Simulation summary

## ordered HfGe₁.₅Si₀.₅N₄ (R3̄m, rhombohedral)
SevenNet-l3i5 (machine-learned potential) results
volume per atom: 11.2 Å³ per atom

## sylvite (potassium chloride)
PET-MAD-S 1.6 (machine-learned potential) results
volume per atom: 31.1 Å³ per atom
experiment: volume = 31.08 Å³/atom (298 K, diffraction)